DFT results

Calculations on face-centered cubic iridium with r2SCAN yield a cell volume per atom of 14.3 Å^3/atom. In experiments on it, the volume is 14.15 Å³/atom (diffraction).